Zr2PtNi intermetallic [Amm2], biaxially strained by -0.75% in the (001) plane; PBEsol; calculated electronic band gap 0.0 eV
Ba3ZrTi2Se9 [P4mm], -2.4% biaxial strain in the (100) plane; PBEsol; calculated electronic band gap 0.0 eV
MgZnGe2O6 [Cm]; HSE06@PBE; calculated electronic band gap 2.3 eV
orthorhombic FeSe2, under uniaxial strain of +2.4% in the [010] direction; HSE06 (remark: doubtful: the k-points may have missed a band edge, or a crossing of bands); calculated electronic band gap 1.6 eV; vs experiment: unstrained FeSe2 (orthorhombic, Pnnm): band gap = 1.0 eV
HfZr3C2N2 [Cm], biaxially strained by -1.5% in the (001) plane; LDA; calculated electronic band gap 0.0 eV
rock salt ZnO [Fm-3m]; r2SCAN; calculated electronic band gap 1.5 eV; vs experiment: ZnO (hexagonal, P63mc): band gap = 3.3 eV
RuAl2 [I4/mmm]; r2SCAN; calculated electronic band gap 0.0 eV; vs experiment: RuAl2 (Fddd): band gap = 0.3 eV (polycrystal, 95% dense, Arrhenius fit of resistivity above 500 K)
YSc4N5 [R-3m], -1.5% biaxial strain in the (0001) plane; PBEsol; calculated electronic band gap 0.0 eV
zinc blende ZnS, shear strain of +1.5% between the [110] and [001] directions; WC; calculated electronic band gap 2.2 eV; vs experiment: unstrained ZnS (zinc blende, F-43m): band gap = 3.7 eV
wurtzite InP [P6_3mc]; HSE06; calculated electronic band gap 1.3 eV; vs experiment: InP (P63mc): band gap = 1.42 eV (nanostructure, 300 K, photoluminescence)
Ge4S2SeTe [Pm], biaxially strained by +3% in the (001) plane; GLLB-SC; calculated electronic band gap 1.3 eV
HfVO4 (hafnium vanadium oxide) [Cm]; PBEsol+U; calculated electronic band gap 1.4 eV
BiVO4 (bismuth vanadium oxide) [P2/m]; PBE (remark: doubtful: so small a gap may close between the k-points); calculated electronic band gap 0.1 eV
In2GaAlO6 (indium gallium aluminum oxide) [R3]; WC; calculated electronic band gap 1.7 eV
In4Al2P3Sb3 [Cm], +3.6% [100] uniaxial strain, lateral dimensions fixed; PBE; calculated electronic band gap 0.0 eV
Na2H2OTe [Pm]; HSE06@PBE; calculated electronic band gap 2.1 eV